crystal & symmetry & case & method & result & measured \\
\hline
CuPb2TeO6 & I4/m & - & r²SCAN & lattice constant a 5.411 Å; lattice constant c 8.850 Å; density 8.993 g/cm³; mean distance to the nearest neighbour 2.088 Å; shortest distance from O to its first shell of neighbours 1.931 Å; longest distance from O to its first shell of neighbours 1.970 Å & - \\
zirconium titanate (ZrTiO$_{4}$) & P2$_{1}$/m & biaxial ε$_{∥}$ = +0.75%, (100) plane & PBE & lattice constant a 5.362 Å; lattice constant b 3.486 Å; lattice constant c 7.469 Å; density 4.971 g/cm³; mean distance to the nearest neighbour 1.981 Å; shortest distance from O to its first shell of neighbours 1.940 Å & unstrained ZrTiO4 (orthorhombic, Pbcn): density 5.15 g/cm³ (theoretical density from unit cell) \\
Ti2SnCN2 & P3m1 & - & PBEsol & lattice constant a 3.095 Å; lattice constant c 7.701 Å; density 6.616 g/cm³; mean distance to the nearest neighbour 2.161 Å & - \\
WMoS$_{2}$Se$_{2}$ & P-6m2 & - & PBE+D3(BJ) & lattice constant a 3.211 Å; lattice constant c 12.45 Å; density 7.496 g/cm³; mean distance to the nearest neighbour 2.468 Å & - \\
C15 ScAl$_{2}$ & - & - & PBEsol & lattice constant a 7.530 Å; density 3.077 g/cm³; mean distance to the nearest neighbour 2.816 Å; shortest distance from Sc to its first shell of neighbours 3.122 Å; longest distance from Sc to its first shell of neighbours 3.261 Å & a = 7.58 Å (powder XRD), density 3.017 g/cm³ (X-ray density) \\
GeSi$_{4}$ & R3m & -0.75% axial strain in the [11-20] direction & PBEsol & lattice constant a 3.871 Å; lattice constant c 47.46 Å; density 3.006 g/cm³; mean distance to the nearest neighbour 2.360 Å; shortest distance from Si to its first shell of neighbours 2.348 Å; longest distance from Si to its first shell of neighbours 2.401 Å & - \\
Sn$_{5}$Ge$_{7}$ & P3 & - & PBE & lattice constant a 7.483 Å; lattice constant c 7.129 Å; density 5.293 g/cm³; mean distance to the nearest neighbour 2.599 Å; shortest distance from Sn to its first shell of neighbours 2.631 Å; longest distance from Sn to its first shell of neighbours 2.805 Å & - \\
La$_{2}$TiFeO$_{6}$ & P4/mmm & - & PBEsol & lattice constant a 3.871 Å; lattice constant c 7.619 Å; density 6.946 g/cm³; mean distance to the nearest neighbour 2.059 Å & - \\
VTaO$_{4}$ & Cmmm & at 20 GPa & PBEsol & lattice constant a 6.407 Å; lattice constant b 6.478 Å; lattice constant c 2.926 Å; density 8.091 g/cm³; mean distance to the nearest neighbour 1.925 Å; shortest distance from Ta to its first shell of neighbours 1.945 Å & - \\
TaNb$_{5}$CN$_{5}$ & P3m1 & - & r²SCAN & lattice constant a 3.136 Å; lattice constant c 15.29 Å; density 9.279 g/cm³; mean distance to the nearest neighbour 2.184 Å & - \\
BaCaTi2O6 & P4/mmm & +3% biaxial strain in the (001) plane & PBEsol & lattice constant a 4.035 Å; lattice constant c 7.686 Å; density 4.897 g/cm³; mean distance to the nearest neighbour 2.122 Å; shortest distance from Ba to its first shell of neighbours 2.853 Å; longest distance from Ba to its first shell of neighbours 2.860 Å & - \\
TaSe2 & - & sheet & PBEsol & lattice constant a 3.422 Å; mean distance to the nearest neighbour 2.587 Å; height between the outermost atoms 3.340 Å; shortest distance from Se to its first shell of neighbours 2.587 Å; longest distance from Se to its first shell of neighbours 2.587 Å & - \\
GaAlP2 & P3m1 & - & LDA & lattice constant a 3.813 Å; lattice constant c 6.281 Å; density 3.332 g/cm³; mean distance to the nearest neighbour 2.339 Å; shortest distance from Al to its first shell of neighbours 2.338 Å; longest distance from Al to its first shell of neighbours 2.358 Å & - \\
HoMn4Ni8 & Fmm2 & - & PBE & lattice constant a 4.717 Å; lattice constant b 11.76 Å; lattice constant c 11.76 Å & - \\
VPt$_{2}$Si$_{3}$ & Pmc2$_{1}$ & biaxial ε$_{∥}$ = +1.2%, (001) plane & r²SCAN & lattice constant a 3.516 Å; lattice constant b 9.203 Å; lattice constant c 5.388 Å; density 10.01 g/cm³; mean distance to the nearest neighbour 2.438 Å; shortest distance from Si to its first shell of neighbours 2.385 Å & - \\
Sc2InGaN4 & I4/mmm & -1.5% biaxial strain in the (001) plane & PBE & lattice constant a 4.450 Å; lattice constant c 9.141 Å; density 6.063 g/cm³; mean distance to the nearest neighbour 2.198 Å; shortest distance from N to its first shell of neighbours 2.151 Å; longest distance from N to its first shell of neighbours 2.420 Å & - \\
HfTi$_{2}$VO$_{8}$ & Pm & - & r²SCAN & lattice constant a 4.615 Å; lattice constant b 3.043 Å; lattice constant c 9.240 Å; density 5.798 g/cm³; mean distance to the nearest neighbour 1.917 Å; β of the conventional cell 90.06 ° & - \\
Au4In7Bi & Amm2 & - & PBE & lattice constant a 4.746 Å; lattice constant b 9.582 Å; lattice constant c 13.41 Å; density 9.803 g/cm³; mean distance to the nearest neighbour 2.880 Å; shortest distance from In to its first shell of neighbours 2.840 Å & - \\
TaNbVC$_{2}$ & R3m & +2.25% axial strain in the [0001] direction & r²SCAN & lattice constant a 3.075 Å; lattice constant c 22.15 Å; density 9.581 g/cm³; mean distance to the nearest neighbour 2.150 Å; shortest distance from Ta to its first shell of neighbours 2.150 Å; longest distance from Ta to its first shell of neighbours 2.150 Å & - \\
gallium(III) nitride (GaN) & - & +0.5% axial strain in the [11-20] direction & PBE & lattice constant a 3.219 Å; lattice constant c 5.240 Å; density 5.893 g/cm³; mean distance to the nearest neighbour 1.968 Å; shortest distance from Ga to its first shell of neighbours 1.968 Å; longest distance from Ga to its first shell of neighbours 1.976 Å & unstrained GaN (hexagonal, P63mc): a = 3.18, c = 5.17 Å (300 K), density 6.1 g/cm³ (293 K) \\
Cs$_{2}$LiVO$_{4}$ & Cmc2$_{1}$ & - & PBE+U & lattice constant a 6.119 Å; lattice constant b 12.54 Å; lattice constant c 8.323 Å & a = 6.105, b = 12.226, c = 8.155 Å (diffraction, on the paper's own axes) \\
Sc$_{2}$Al & P6$_{3}$/mmc & - & r²SCAN & lattice constant a 4.890 Å; lattice constant c 6.174 Å; density 3.037 g/cm³; mean distance to the nearest neighbour 2.911 Å & a = 4.888, c = 6.166 Å (Ni2In type, powder, X-ray diffraction) \\
WVO4 & Cmmm & -1% biaxial strain in the (010) plane & PBE & lattice constant a 6.578 Å; lattice constant b 6.880 Å; lattice constant c 2.833 Å; density 7.739 g/cm³; mean distance to the nearest neighbour 1.956 Å; shortest distance from O to its first shell of neighbours 1.929 Å & - \\
CDA (CsH$_{2}$AsO$_{4}$) & P2$_{1}$/m & -0.5% axial strain in the [100] direction & PBE & lattice constant a 5.165 Å; lattice constant b 6.644 Å; lattice constant c 8.186 Å; density 3.392 g/cm³; mean distance to the nearest neighbour 1.512 Å; shortest distance from Cs to its first shell of neighbours 3.193 Å & unstrained CsH2AsO4 (I-42d): density 3.53 g/cm³ (single crystal) \\
La16Mn2Al11 & P-62m & - & PBE & lattice constant a 9.123 Å; lattice constant c 11.22 Å & - \\
NiAuIn$_{2}$ & C2/m & - & PBEsol & lattice constant a 10.76 Å; lattice constant b 9.025 Å; lattice constant c 5.423 Å; density 10.38 g/cm³; mean distance to the nearest neighbour 2.650 Å; β of the conventional cell 117.8 ° & - \\
Fe$_{7}$Co$_{4}$Ni$_{3}$ & P4mm & - & PBEsol & lattice constant a 2.862 Å; lattice constant c 18.75 Å; density 8.681 g/cm³; mean distance to the nearest neighbour 2.422 Å; shortest distance from Ni to its first shell of neighbours 2.408 Å; longest distance from Ni to its first shell of neighbours 2.862 Å & - \\
Zr$_{3}$HfO$_{8}$ & Pmm2 & -0.75% axial strain in the [100] direction & PBEsol & lattice constant a 3.552 Å; lattice constant b 7.187 Å; lattice constant c 5.168 Å; density 7.302 g/cm³; mean distance to the nearest neighbour 2.067 Å; shortest distance from Hf to its first shell of neighbours 2.056 Å & - \\
lithium bismuthide (Li$_{3}$Bi) & P6$_{3}$/mmc & - & PBEsol & lattice constant a 4.743 Å; lattice constant c 8.427 Å; density 4.649 g/cm³; mean distance to the nearest neighbour 2.737 Å & Li3Bi (Fm-3m): density 5.06 g/cm³ \\
HgCoV$_{3}$O$_{10}$ & C2/m & - & PBE+U & lattice constant a 21.89 Å; lattice constant b 3.661 Å; lattice constant c 12.17 Å; β of the conventional cell 100.9 ° & - \\
EuCoTl & Pnma & - & PBE+U & lattice constant a 7.571 Å; lattice constant b 4.432 Å; lattice constant c 8.441 Å & - \\
MnVNP & Cc & biaxial ε$_{∥}$ = -0.8%, (001) plane & PBEsol & lattice constant a 6.449 Å; lattice constant b 10.04 Å; lattice constant c 5.288 Å; density 5.856 g/cm³; mean distance to the nearest neighbour 1.987 Å; shortest distance from V to its first shell of neighbours 1.975 Å & - \\